formula  space group  functional  volume [Å³ per atom]  expt.
Cs₃HgI₅  Pbca  r2SCAN+rVV10  48  -
BaSr₂MgSi₂O₈  P3̄m1  DFT-HSE06  13  -
In₂SbP  I4̄2d  DFT-r2SCAN  30  -
Ba₆Bi₃O₂  I4/mmm  r2SCAN+rVV10  36  -
lanthanum heptatantalate (LaTa₇O₁₉)  P6̄c2  DFT-HSE06  12  -
Bi₁₂O₁₆(AsO₄)  I23  DFT-r2SCAN  16  -
Y₂Ga₃  I4/mmm  DFT-r2SCAN  22  -
NdPtGe  I4₁md  DFT-r2SCAN  22  -
3R-calcium disilicide  -  optB86b-vdW  22  CaSi2 (P-3m1): volume = 22.25 Å³/atom (diffraction)
Cs2S3  Cmc21  r2SCAN+rVV10  33  volume = 34.21 Å³/atom (diffraction)
CuSc₅Se₄  I4/m  DFT-r2SCAN  20  -
Sc₂GeAs  P4/mmm  DFT-r2SCAN  21  -
nitrosyl chloride (NOCl)  P2₁/m  optB86b-vdW  17  -
fcc iridium  -  DFT-r2SCAN  14  volume = 14.15 Å³/atom (diffraction)
Sc₄Bi₃Se  P6̄m2  r2SCAN+rVV10  26  -
In2SnS  I-42d  DFT-r2SCAN  31  -
Ag2HgSiSe4  Pmn21  r2SCANh  26  -
Ti2GeH  I4/mcm  DFT-r2SCAN  12  -
ZrSnTe  P4/nmm  DFT-r2SCAN  25  -
RuBe₄  Cmcm  DFT-r2SCAN  9  -
YSbSe3  P21/m  DFT-r2SCAN  29  -
Ga₂AlTe₃  C2/m  r2SCAN+rVV10  31  -
In2AlP3  I-4m2  r2SCAN+rVV10  24  -
La₂Y₂O  P4/mmm  DFT-r2SCAN  27  -